formula & symmetry & system & theory & average volume per atom [Å3/atom] & expt. \\
\hline
W2S3Se & Cm & -1% uniaxial strain along [010] & PBE+D3(BJ) & 17.9 & - \\
PdNi & P-6m2 & +1.5% biaxial strain in the (10-10) plane & DFT-PBEsol & 13.0 & - \\
Hf4TiN5 & R-3m, #166 & - & DFT-PBEsol & 11.0 & - \\
In3AsSb2 & P3m1 & - & SevenNet-0 (machine-learned potential) & 34.2 & - \\
Zn2SSe & Pmn2_1, #31 & +1.6% biaxial strain in the (010) plane & vdW-DF-cx & 22.0 & - \\
SrZnNF & P4/nmm, #129 & - & TPSS & 14.4 & - \\
GeBiSbS4 & I-4m2, #119 & at 6 GPa & MACE-MPA-0 (machine-learned potential) & 22.1 & - \\
FeAs2P2 & C2/c, #15 & - & DFT-PBE & 16.7 & - \\
Pb3SSe2 & P-3m1, #164 & - & DFT-PBE & 28.9 & - \\
MgZnW2O8 & P2 & +1% uniaxial strain along [001] & PET-OMAD-S (machine-learned potential) & 11.0 & - \\
Bi4SSeTe4 & C2/m, #12 & at 8 GPa & PET-MAD-S 1.6+D3(BJ) (machine-learned potential) & 27.6 & - \\
AuCuSn2 & Pnnm, #58 & +1% uniaxial strain along [010] & MACE-MPA-0 (machine-learned potential) & 21.7 & - \\
LiNiAl2 & Fm-3m, #225 & at 2 GPa & DFT-PBE & 12.5 & - \\
Zr4CoSi & P4/mcc & - & DFT-PBE & 19.0 & - \\
α-disodium disulfide & P-62m, #189 & - & SevenNet-l3i5 (machine-learned potential) & 23.0 & NaS (R-3m): volume = 26.23 Å³/atom (diffraction) \\
Sr2ZrSnO6 & I4/m, #87 & - & MACE-MPA-0+D3(BJ) (machine-learned potential) & 13.8 & - \\